Calculated properties

LDA run on trigonal Sr2MgS3 (P-3m1) finished: hole effective mass mh* harmonically averaged over directions = 0.468 m₀
GGA-PBEsol run on monoclinic Hf5Se (C2/m) finished: DOS within ~0.2 eV of EF = 1.006 states/eV per atom
vdW-DF2 run on HgGeF6 (R-3) finished: electron band mass = 0.53 m₀
HSE06+D3 run on gamma-GaSe (R3m) finished: theoretical bandgap = 1.90 eV [measured: band gap 2.1 eV (Photoluminescence)]
DD-r²SCANH run on CdZn5S4Te2 (Cm) finished: theoretical minimum vertical band gap = 2.203 eV
HSE run on orthorhombic MgRhPtAu (Pmmm) finished: frequency of the lowest Γ-point optical mode (negative values denote imaginary frequencies) = 84.23 1/cm
HSE run on trigonal Hf2Zr2O (P-3m1) finished: DOS within ~0.2 eV of EF = 0.495 states/eV per atom
r²SCAN run on Ag2AsS3 (Imm2), -1.5% biaxial strain in the (100) plane finished: elastic strain energy = 2.567 meV atom⁻¹, mean in-plane normal stress in the tension-positive convention = -1.219 GPa
r²SCAN run on Zr6Mn2FeRh3 (Cmmm) finished: calculated density = 8.440 g cm⁻³, mean nearest-neighbour distance = 2.772 Å, a = 4.566 Å, cell parameter along the b axis = 13.69 Å, c-axis length = 6.432 Å, mean Mn–neighbor distance (8 nearest neighbors) = 2.757 Å
HSE run on orthorhombic MgCd6O7 (Imm2) finished: theoretical bandgap = 1.30 eV
r²SCAN run on orthorhombic Al4CO4 (Cmc21), +1% biaxial strain in the (001) plane finished: largest C–ligand distance in the first coordination shell = 1.963 Å, strain perpendicular to the (001) plane = -0.858 %
GGA-PBEsol run on hexagonal ErPt5 (P6/mmm) finished: atomic volume = 17.7 Å^3/atom
r²SCAN run on orthorhombic ordered Mg0.5Zn0.5O (Pmmn), +0.75% biaxial strain in the (100) plane finished: theoretical minimum vertical band gap = 3.530 eV [measured: Mg0.5Zn0.5O (alloy, P63mc): band gap 4.5 eV (film)]
LDA run on trigonal WVS3Se (P3m1), +1.5% biaxial strain in the (0001) plane, other dimensions held finished: magnetic moment per atom = 0.11 μ_B/atom
r²SCAN run on trigonal SnPbGe2 (P3m1) finished: atomic volume = 30.3 Å^3/atom
GGA-PBEsol run on Rh2As (Fm-3m) finished: DOS within ~0.2 eV of EF = 0.348 states/eV per atom, ⟨vF⟩ = 7.996 10⁵ m/s, ħω_p (directional average) = 6.254 eV, mean ρ0 × λ over crystal directions = 10.30 10⁻¹⁶ Ω m²
r²SCAN run on tetragonal SrAgBi (I41md) finished: calculated density = 7.096 g cm⁻³, mean nearest-neighbour distance = 3.054 Å, a = 4.720 Å, c-axis length = 16.99 Å, mean bond length between the Ag site and its 3 nearest neighbours = 2.779 Å
r²SCAN run on cubic PdAuIn2 (Fm-3m) finished: calculated density = 11.82 g cm⁻³, mean nearest-neighbour distance = 2.897 Å, a = 6.690 Å, mean bond length between the Au site and its 8 nearest neighbours = 2.897 Å
HSE run on trigonal BaMgAu2V2O8 (P-3), on the lattice of BaMgAg2V2O8 (remark: without LO-TO splitting) finished: maximum zone-center phonon frequency (no LO-TO splitting) = 922 1/cm
HSE run on SrB2HfO6 (R-3c) finished: theoretical minimum vertical band gap = 7.151 eV
r²SCAN run on tetragonal InGaAl2P4 (I-4) finished: max. Γ phonon freq. (computed cell) = 448.2 1/cm, energy relative to the composition-weighted average of InAlP2 and GaAlP2 in their I-42d forms = 8.260 meV atom⁻¹
GGA-PBEsol run on BaSrO4 (Cmmm) finished: max. Γ phonon freq. (computed cell) = 930.6 1/cm
LDA run on tetragonal LaMo2Si2N (I4/mmm) finished: DOS within ~0.2 eV of EF = 0.419 states/eV per atom
GGA-PBEsol run on orthorhombic W2IrPt (Cmmm) finished: frequency of the lowest Γ-point optical mode (negative values denote imaginary frequencies) = 82.76 1/cm, e-ph coupling constant = 0.502, electronic mean free path at T = 300 K = 8.251 nm